triclinic HMnCl3 (P-1) / TASK (remark: not the ground state) / largest local magnetic moment (spin contribution) 4.627 μB
rhombohedral SrTlSCl (R3m), N_S defect, 1/7 substitution / GGA-PBEsol (remark: doubtful: differences from other cells or methods may come from unequal k-meshes, smearings or other settings) / largest local magnetic moment (spin contribution) 0.827 μB
Sc2CF2, V_Sc^{0} defect in a sheet, 35-atom simulation cell / GGA-PBEsol / largest local magnetic moment (spin contribution) 0.143 μB
CuC4N6 (P42/mnm) / LDA+U / largest local magnetic moment (spin contribution) 0.723 μB; vs measured: CuC4N6 (Pnnm): ordered moment = 1.05 μB (powder, for Cu)
tetragonal VNbO4(001) (I41/a), 10.1 Å thin film / r²SCAN+D3(BJ)-ATM / largest local magnetic moment (spin contribution) 1.613 μB
R-phase bismuth iron oxide / r²SCAN / largest local magnetic moment (spin contribution) 3.881 μB; vs measured: ordered moment = 3.9 μB (for Fe, give or take 0.2, including the spin that spreads onto neighbouring oxygen, at 5 K, by inelastic neutron scattering, on a single crystal)
Nb2MoVS8 (Pmm2) / HSEsol / largest local magnetic moment (spin contribution) 1.395 μB
triclinic K3Ag3Os3ICl17 (P1) / MS1 / largest local magnetic moment (spin contribution) 1.369 μB
monoclinic GdCuS2(110) (P21/c), 9.3 Å thin film / HSE / largest local magnetic moment (spin contribution) 7.018 μB
monoclinic Ba3SSe2 (C2/c), As_S defect, 1/6 substitution / revPBE0 (remark: doubtful: differences from other cells or methods may come from unequal k-meshes, smearings or other settings) / largest local magnetic moment (spin contribution) 0.340 μB
hexagonal AmCl3 (americium trichloride) (P63/m) / PBEsol+SOC / largest local magnetic moment (spin contribution) 5.641 μB / largest orbital moment magnitude on any atom 1.768 μB
orthorhombic BaMo2F8(010) (Immm), 12.5 Å thin film / BEEF-vdW (remark: not the ground state) / largest local magnetic moment (spin contribution) 2.576 μB
orthorhombic Fe2CoNi3(100) (Cmmm), 5.2 Å thin film / GGA-PBEsol / largest local magnetic moment (spin contribution) 3.028 μB
palmierite-type strontium orthovanadate, Ir_Sr defect (10-fold site), 1/6 substitution / LDA (remark: doubtful: differences from other cells or methods may come from unequal k-meshes, smearings or other settings) / largest local magnetic moment (spin contribution) 2.191 μB
rhombohedral BaNiSe2O8 (R-3) / r²SCAN+rVV10 / largest local magnetic moment (spin contribution) 1.714 μB
M'-type gadolinium orthotantalate / r²SCAN / largest local magnetic moment (spin contribution) 6.752 μB
LiNbO3-type LiUO3(11-20), 10.8 Å thin film / r²SCAN / largest local magnetic moment (spin contribution) 1.099 μB
Y15PbN16 (Im-3m) / LDA (remark: doubtful) / largest local magnetic moment (spin contribution) 0.048 μB
orthorhombic LaCrS3(001) (Pnma), 19.4 Å thin film / HSE / largest local magnetic moment (spin contribution) 3.014 μB
NiNbO4 (I41md), (110) surface, 9.3 Å film / GGA-PBEsol / largest local magnetic moment (spin contribution) 0.773 μB
tetragonal Sr2FeAlO6 (P4/mmm) / MS0 / largest local magnetic moment (spin contribution) 2.568 μB
trigonal BaMnP2Se8(10-10) (P-3), 10.5 Å thin film / GGA-PBEsol / largest local magnetic moment (spin contribution) 2.716 μB
Cs2NaFeCl6 (I4/mmm) / r²SCAN / largest local magnetic moment (spin contribution) 4.072 μB; vs measured: Cs2NaFeCl6 (Fm-3m): ordered moment = 3.4 μB (for Fe, 1.5 K, neutron powder diffraction)
Fe6Nb6SO23 (P1) / GGA-PBEsol (remark: not the ground state) / largest local magnetic moment (spin contribution) 3.805 μB
triclinic VO2 (vanadium(IV) oxide) (P-1), (100) facet, 4.6 Å thin film / HSEsol / largest local magnetic moment (spin contribution) 0.801 μB
trigonal Mg2VI6 (P-31m), free-standing 2D crystal, 2 layers thick / rVV10 / largest local magnetic moment (spin contribution) 2.722 μB
cubic CrAsTe (P213) / r²SCAN / largest local magnetic moment (spin contribution) 3.129 μB
VCdI4 (C2/m), sheet, 1 layer / HSE12s / largest local magnetic moment (spin contribution) 2.706 μB
monoclinic NiSiO3 (nickel metasilicate) (C2/c), (001) facet, 9.7 Å thin film / HSE / largest local magnetic moment (spin contribution) 1.751 μB
LiHAlPO5 (P-1), neutral Al vacancy (site 1 of 2), 36-atom cell / LDA (remark: doubtful: differences from other cells or methods may come from unequal k-meshes, smearings or other settings) / largest local magnetic moment (spin contribution) 0.355 μB
Mg2MnI6, free-standing 2D crystal / vdW-DF-C09 / largest local magnetic moment (spin contribution) 4.458 μB
tetragonal RbMnP(101) (P4/nmm), 14.5 Å thin film / r²SCAN / largest local magnetic moment (spin contribution) 2.997 μB